First-principles data

formula; space group; system; theory; remark; result; experimental value
PrOCl (praseodymium oxide chloride); P4/nmm, #129; -; PET-OMat-S (machine-learned potential); -; "polycrystalline shear modulus in the Voigt-Reuss-Hill approximation 32.65 GPa; VRH Young's modulus 85.31 GPa; elastic stiffness coefficient c11 133.8 GPa; elastic stiffness coefficient c12 47.39 GPa; elastic stiffness coefficient c13 54.57 GPa; elastic stiffness coefficient c33 89.80 GPa"; -
alpha-plumbous fluoride; -; +3.6% biaxial strain in the (001) plane; vdW-DF-cx; -; calculated electronic band gap 4.28 eV; unstrained PbF2 (CaF2 type, Fm-3m): band gap 5.0 eV (approximate)
Sn4S2SeTe; Pm, #6; +1% biaxial strain in the (100) plane; PBE0@PBE; -; calculated electronic band gap 1.52 eV; -
WPtNi; Imm2, #44; -; PBEsol; -; "a-axis length 2.714 Å; b 3.761 Å; c-axis lattice parameter 7.988 Å; theoretical density 17.82 g/cm3; average nearest-neighbor distance 2.625 Å; minimum distance from Pt to its nearest neighbors 2.617 Å"; -
MnFeNi6; P4/mmm, #123; -1.5% biaxial strain in the (110) plane; MEAM (force field); -; "elastic strain energy 5.319 meV atom⁻¹; ⟨σ_∥⟩ (tension positive) -5.112 GPa"; -
Na2IrO3; C2/m; -1.5% biaxial strain in the (001) plane; PBE; -; average volume per atom 11.5 Å3/atom; -
4H-carborundum; P6_3mc, #186; +4.5% biaxial strain in the (0001) plane; Tersoff (force field); -; "elastic strain energy 70.44 meV atom⁻¹; ⟨σ_∥⟩ (tension positive) 22.22 GPa"; -
ScAl3O6; R-3, #148; -; LDA; -; calculated electronic band gap 5.07 eV; -
Ga5AlN2P4; Cm, #8; -2% uniaxial strain along [010]; PBEsol; -; "elastic strain energy 3.475 meV atom⁻¹; σ_uniaxial (tensile > 0) -3.312 GPa"; -
Ga3PAsSb; Cm, #8; -; HSEsol; -; calculated electronic band gap 0.86 eV; -
TiNaTeSe; R3m, #160; at 8 GPa; PBEsol; -; calculated electronic band gap 0.00 eV; -
rock-salt HfN; Fm-3m; -; PBEsol; without LO-TO splitting; ω_max(Γ) 512 cm^-1; -
K2PtSeS; Pmmm, #47; -; LDA; -; longest Pt bond length in the first coordination shell 2.443 Å; -
HfWTi2Si4; Pm; -; PBEsol; -; "a-axis length 4.993 Å; b 3.703 Å; c-axis lattice parameter 6.436 Å; theoretical density 7.962 g/cm3; average nearest-neighbor distance 2.484 Å; conventional-cell β 91.20 °"; -
Cu2WS2Se2; P2, #3; +4.5% uniaxial strain along [010], other dimensions held; rev-vdW-DF2; -; "average nearest-neighbor distance 2.308 Å; minimum distance from Cu to its nearest neighbors 2.306 Å; longest Cu bond length in the first coordination shell 2.888 Å"; -
InGaS3; C2/m; -0.5% biaxial strain in the (001) plane; HSE06@PBE; -; calculated direct band gap 1.858 eV; unstrained InGaS3 (P61): band gap 2.73 eV (imaging spectroscopic ellipsometry)